1. YRuIr (Imma): DFT (LDA) (remark: doubtful: it includes the strain energy of another functional's geometry) heat of formation -0.55 eV per atom
2. LiGaF4 (Cmmm, #65): DFT-PBEsol (remark: without LO-TO splitting) ω_max(Γ) 550 cm^-1
3. K3HF2 (P-3m1, #164): DFT (r2SCAN) heat of formation -2.04 eV per atom
4. Ag2HgSnS3Se (Cm, #8): PET-OMAD-S+D3(BJ) (machine-learned potential) heat of formation -0.24 eV per atom
5. Hf2Ti4C3N (C2, #5): DFT (r2SCAN) mass density 7.672 g/cm^3, average nearest-neighbour interatomic distance 2.138 Å, lattice parameter along the a axis 5.283 Å, length of lattice vector b 9.683 Å, unit-cell edge length c 5.282 Å, β (conventional cell) 106.5 °
6. Ba3SrN4I2 (P1, #1): hybrid DFT (HSE06) density of states within about 0.2 eV of the Fermi energy 0.155 states/eV per atom
7. InN (F-43m), +1.6% biaxial strain in the (001) plane: optB88-vdW cell volume per atom 16.2 Å3/atom [experimental value: unstrained InN (P63mc): volume = 15.39 Å³/atom (diffraction)]
8. TaRh (Pnma, #62): hybrid DFT (HSE06) calculated energy band gap 0.00 eV [experimental value: TaRh (phase not stated): band gap = 0 eV (a metal, no gap)]
9. CaZnO2 (P-4m2, #115): DFT (LDA) (remark: without LO-TO splitting) ω_max(Γ) 515 cm^-1
10. TaNbC2 (I41/amd): BEEF-vdW cell volume per atom 11.3 Å3/atom
11. W2PbP (Cmm2, #35): DFT (r2SCAN) calculated energy band gap 0.00 eV
12. Sn6Se2Te3S (C2): DFT (LDA) (remark: doubtful: it includes the strain energy of another functional's geometry) heat of formation -0.32 eV per atom
13. Ru2Cu (I4/mmm, #139), on the lattice of Ru2Pt: DFT-PBEsol ρ_ph(300 K) in the ab plane 8.270 micro-ohm cm, phonon contribution to the c-axis resistivity at 300 K 14.18 micro-ohm cm, electron mean free path at 300 K 6.919 nm
14. K2TeBr4I2 (I4/m), -3% biaxial strain in the (001) plane: DFT-PBEsol energy difference ΔE with respect to the unstrained lattice 3.416 meV atom⁻¹, average in-plane stress (tensile positive) -0.578 GPa
15. La6InAgZn4 (I4/mmm), -2.4% uniaxial strain along [001]: DFT-PBEsol density of states within about 0.4 eV of the Fermi energy 0.953 states/eV per atom, energy difference ΔE with respect to the unstrained lattice 1.430 meV atom⁻¹, uniaxial stress (tension positive) -0.726 GPa
16. 2H delafossite CuAlO2, -4.5% uniaxial strain along [1-100]: PET-OMAD-S (machine-learned potential) cell volume per atom 9.6 Å3/atom [experimental value: unstrained CuAlO2 (P63/mmc): volume = 9.99 Å³/atom (diffraction)]
17. Mg4SSe3 (Pm-3m, #221), -0.5% uniaxial strain along [001]: DFT-PBEsol cell volume per atom 19.5 Å3/atom
18. NiAs-type AuSn: DFT (r2SCAN) density of states within about 0.2 eV of the Fermi energy 0.316 states/eV per atom, mean Fermi velocity ⟨v_F⟩ 12.05 10⁵ m/s, isotropically averaged Drude plasma energy 7.492 eV, unscreened plasma energy in the basal plane 7.705 eV, c-axis unscreened plasma energy 7.046 eV, product of resistivity and electron mean free path, averaged over directions 10.94 10⁻¹⁶ Ω m²
19. Al5P3Sb2 (R3m, #160): HLE17 average electron effective mass 0.25 m_e
20. Sb3GaP4 (P3m1): DFT (r2SCAN) mass density 3.733 g/cm^3, average nearest-neighbour interatomic distance 2.509 Å, lattice parameter along the a axis 3.769 Å, unit-cell edge length c 20.20 Å, mean bond length between the Sb site and its 4 nearest neighbours 2.885 Å
21. Cs4Ag2CuAuTe4 (Imm2, #44): rev-vdW-DF2 cell volume per atom 37.1 Å3/atom
22. B5N4As (I-4, #82): TASK calculated E_g^dir 4.241 eV
23. GaN (P63/mmc, #194): DFT (LDA) ΔE relative to the WZ phase 500.8 meV atom⁻¹
24. SnPtS2TeSe (C2/m, #12), +1.2% uniaxial strain along [010]: r2SCAN+D3(BJ) minimum optical phonon frequency ω_min at the Γ point (imaginary modes negative) 69.11 cm^-1
25. LiKMoO4 (I-4): DFT (r2SCAN) cell volume per atom 18.8 Å3/atom
26. Cu2SnTe3 (Imm2, #44), +3% biaxial strain in the (010) plane: PET-OMAD-S (machine-learned potential) minimum optical phonon frequency ω_min at the Γ point (imaginary modes negative) 41.96 cm^-1
27. LiBa4AuC2O10 (I-42m): DFT (r2SCAN) cell volume per atom 14.5 Å3/atom
28. MgAl2O4 spinel, -1.5% uniaxial strain along [111]: DFT (r2SCAN) (remark: without LO-TO splitting) ω_max(Γ) 782 cm^-1 [experimental value: unstrained MgAl2O4 (cubic spinel, Fd-3m): highest zone-centre phonon = 768 cm⁻¹ (single crystal, confocal Raman)]
29. Cs3K2AuSb2 (R-3m, #166): PET-MAD-S 1.6+D3(BJ) (machine-learned potential) cell volume per atom 39.7 Å3/atom
30. La2AlGe (C2, #5): DFT (r2SCAN) density of states within about 0.4 eV of the Fermi energy 0.797 states/eV per atom, ω_max(Γ) of the simulation cell 267.6 cm^-1
31. zinc-blende SiGe (F-43m), +2.25% uniaxial strain along [110]: PBE0 calculated energy band gap 1.54 eV [experimental value: Si0.5Ge0.5 (alloy, amorphous): optical gap = 1.45 eV (film, hydrogenated a-Si,Ge:H, about 50 at.% Ge, glow discharge, Tauc plot)]
32. Mg3Cu2In (P4/mmm, #123), +0.75% biaxial strain in the (001) plane: SCAN density of states within about 0.2 eV of the Fermi energy 0.288 states/eV per atom